According to TM, Al5P3AsSb (space group R3m) (remark: doubtful: it includes the strain energy of another functional's geometry) has a formation energy per atom of -0.36 eV atom⁻¹.

At the PET-OMAD-S (machine-learned potential) level, AgCuAl2Te4 (space group I-4) (+3% biaxial strain in the (100) plane) shows an energy difference ΔE with respect to the unstrained lattice of 8.434 meV atom⁻¹ and a mean in-plane stress σ∥ (positive = tensile) of 1.560 GPa.

At the PET-OMAD-S (machine-learned potential) level, AuAg2Sn2Sb (space group R-3m) shows a lowest zone-centre optic mode frequency (negative when imaginary) of 17.47 1/cm.

According to PBEsol, SrCaIr2Si2 (space group P4mm) has a lowest zone-centre optic mode frequency (negative when imaginary) of 113.2 1/cm, a phonon-induced electrical resistivity parallel to the basal plane at 300 K of 41.07 μΩ cm, a c-axis ρe-ph at 300 K of 24.19 μΩ cm, an electron-phonon coupling parameter of 0.448 and an electron mean free path at 300 K of 5.584 nm.

At the r2SCAN level, MgZrRuAg (space group P4mm) (using the MgZrRuRh cell parameters) shows a mean distance to the closest neighbouring atom of 2.682 angstrom and a mean distance between the silver site and the 14 closest atoms of 2.979 angstrom.

According to HLE16, KSrHgBi (space group F-43m) has an electron band mass of 0.28 mₑ.

At the PBEsol level, Ca2HfZrP4 (space group P2/m) shows a lowest zone-centre optic mode frequency (negative when imaginary) of 96.64 1/cm.

According to PBEsol, MgCd2Se2Te (space group Cmc21) (on the lattice of MgZn2Se2Te) has a calculated direct band gap of 0.879 eV.

According to PBEsol, Mg2Zn3S3Te2 (space group R3m) (using the Cd2Zn3S3Te2 cell parameters) has a calculated direct band gap of 0.205 eV.

At the PBEsol level, TiIr5 (space group Cmmm) shows a lowest zone-centre optic mode frequency (negative when imaginary) of 113.7 1/cm.

At the HSE06 level, Nb2Pd (space group I4/mcm) shows a calculated band gap of 0.00 eV.

According to HSE06, CaTlSbBr2Cl4 (space group C2) (+1.5% uniaxial strain along [001]) has a calculated band gap of 3.67 eV.

At the r2SCAN level, HfTi3C4 (space group Cmmm) shows a density ρ of 7.143 g/cm³, a mean distance to the closest neighbouring atom of 2.187 angstrom, a unit-cell edge length a of 6.241 angstrom, a lattice parameter b of 8.821 angstrom, a c-axis lattice parameter of 3.126 angstrom and a mean distance between the hafnium site and the 6 closest atoms of 2.246 angstrom.

According to HSE06, Ga5AlPAs5 (space group P3m1) (remark: doubtful: it includes the strain energy of another functional's geometry) has a formation energy per atom of -0.49 eV atom⁻¹.

At the PET-OMat-S+D3(BJ) (machine-learned potential) level, MgTiRhTl (space group F-43m) shows a lowest zone-centre optic mode frequency (negative when imaginary) of 149.4 1/cm, an orientation-averaged phonon thermal conductivity at 300 K of 2.159 W m⁻¹ K⁻¹ and a mean phonon thermal conductivity κph at 300 K, excluding phonon-isotope scattering of 2.166 W m⁻¹ K⁻¹.

When Zn0.75Mg0.25S (alloy, P63mc) is measured, the band gap is 3.95 eV (film, 300 K, optical transmission). At the LC-ωPBE level, MgZn3S4 (space group C2/m) (using the MgCd3S4 cell parameters) shows a calculated band gap of 6.87 eV.

At the mBEEF level, Hf2C (space group R-3m) shows an atomic volume of 15.9 Å^3/atom.

According to HSE06, InGa4Al3N8 (space group R3m) has a calculated direct band gap of 2.305 eV and a harmonic average of the effective mass of holes over crystal directions of 0.697 mₑ.

According to PBEsol, La6As2SbBi3 (space group C2/m) has a DOS within ~0.4 eV of EF of 0.239 states/eV per atom.

At the MACE-MPA-0 (machine-learned potential) level, ScTiPt4Al2 (space group P4/mmm) (remark: doubtful: it relaxed to a cell whose proportions differ from the given one's by over 8%) shows an atomic volume of 15.7 Å^3/atom.

According to PBEsol, CdHgZn2S4 (space group R3m) (uniaxially strained by -4.5% along [11-20]) has an atomic volume of 21.6 Å^3/atom.

According to LDA, LuPtGe3 (space group I4mm) has an atomic volume of 18.4 Å^3/atom.

At the LDA level, MgCd3SeTe2S (space group Pm) shows an atomic volume of 28.5 Å^3/atom.

At the r2SCAN level, BaPt3 (space group R-3m) (-1.5% uniaxial strain along [11-20]) (remark: without LO-TO splitting) shows a top zone-centre optical mode of 176 1/cm.